When RbNa4Hf3Ti4Te14 in P-3m1, no. 164 is calculated with r2SCAN (remark: the magnetic order is undecided), the magnetization M is 0.01 Bohr magnetons per atom.
We ran a learned potential, on a structure that the potential relaxed and DFT didn't on Zr5Os3C in P4/mmm and found that its volume after relaxation with a machine-learning interatomic potential instead of DFT is 17.02 Å³ per atom, its E_f (MLIP energy and geometry, not DFT-relaxed) is -0.604 eV/atom and its MLIP energy above competing phases (MLIP-relaxed structure, no DFT relaxation) is 43 meV per atom.
We ran r2SCAN on the (001) face of Ta2WNi9 in I4/mmm, no. 139 (spin-restricted) and found that its surface energy γ is 2.79 J m-2.
When SiO2 (P6222) is measured, the volume is 13.23 Å³/atom (diffraction). When SiO2 in P6222 is calculated with r2SCAN, the volume per atom is 13.7 Å³ per atom.
When ScTeI7 in R-3, no. 148 is calculated with r²SCAN+rVV10, the mass density is 4.90 g cm⁻³, the formation energy with respect to competing phases is 4 meV per atom and the cohesive energy is 2.58 eV/atom.
When CuHfO3 in P2_1, no. 4 is calculated with r2SCAN, the E_form is -2.53 eV/atom.
We ran r2SCAN on Ti3NbFe6Sb4 in Cmm2 and found that its modulus of elasticity in shear is 76 GPa and its Young's modulus is 191 GPa.
When Ag4TeO5 in I4/m, no. 87 is calculated with r²SCANh, the calculated E_g is 0.81 eV.
When MgNi3P2 in Amm2, no. 38 is calculated with derived from the RPA on formation and cohesion (on r²SCAN's orbitals), the ΔE_f per P atom (RPA) is -1.42 eV.
When Mn2Sn in Fm-3m, no. 225 is calculated with r²SCAN+rVV10, the mass density is 5.89 g cm⁻³ and the cohesive energy is 3.38 eV/atom.
When Mg5I2O12 in R-3, no. 148 is calculated with HSE06, the calculated minimum direct band gap is 4.05 eV.
We ran r2SCAN on Zr3MoN6 in C2/m and found that its magnetization M is 0.00 Bohr magnetons per atom.
We ran r2SCAN on ThRu3B2 in P6/mmm, no. 191 and found that its mass density is 11.41 g cm⁻³, its formation energy with respect to competing phases is 18 meV per atom, its cohesive energy is 6.75 eV/atom and its Fermi-level density of states is 0.64 per eV per atom.
We ran r²SCAN+U on CaCrMoO4 in Pmmn and found that its maximum atomic magnetic moment μ_max is 2.41 μB, its saturation magnetization is 0.00 T and its E(lowest non-FM order) − E(FM) is -124 meV per magnetic atom.
When In2SnO4 in P21/c is calculated with r²SCAN+rVV10, the magnetization M is 0.00 Bohr magnetons per atom.
We ran r2SCAN on the (100) face of C15 ZrNi2 (spin-restricted) and found that its surface energy γ is 2.05 J m-2.
We ran PBEsol on hexagonal Pd2Ge and found that its magnetization M is 0.00 Bohr magnetons per atom.
When (SCl3)(ICl4) in P1, no. 1 is calculated with HSE06+D3, the volume per atom is 28.7 Å³ per atom.
We ran optB86b-vdW on CuTe2Cl in P21/c and found that its magnetization M is 0.00 Bohr magnetons per atom.
We ran r²SCAN+rVV10 on SiO(SO3) in Pmc21 and found that its mass density is 2.30 g cm⁻³, its formation energy with respect to competing phases is 145 meV per atom and its cohesive energy is 5.14 eV/atom.
We ran r2SCAN on AlGeO3 in P-31m, no. 162 and found that its bulk modulus K is 146 GPa.
We ran HSE06 on AcAgCdSb2 in P3m1, no. 156 and found that its calculated minimum direct band gap is 0.82 eV.
We ran r²SCAN+DMFT at 600 K with a fixed double counting on Ti2S in Pnnm, no. 58 and found that its relative DMFT spectral weight of the magnetic ions at the poorer gap edge (taken as 0 for no gap or a gap set by a wide band) is 0.00 %.
When V3In2Sn5 in P4/mbm is calculated with r2SCAN, the maximum atomic magnetic moment μ_max is 2.33 μB, the saturation magnetization is 0.00 T and the absolute value of the spin polarization at E_F is 0.00 %.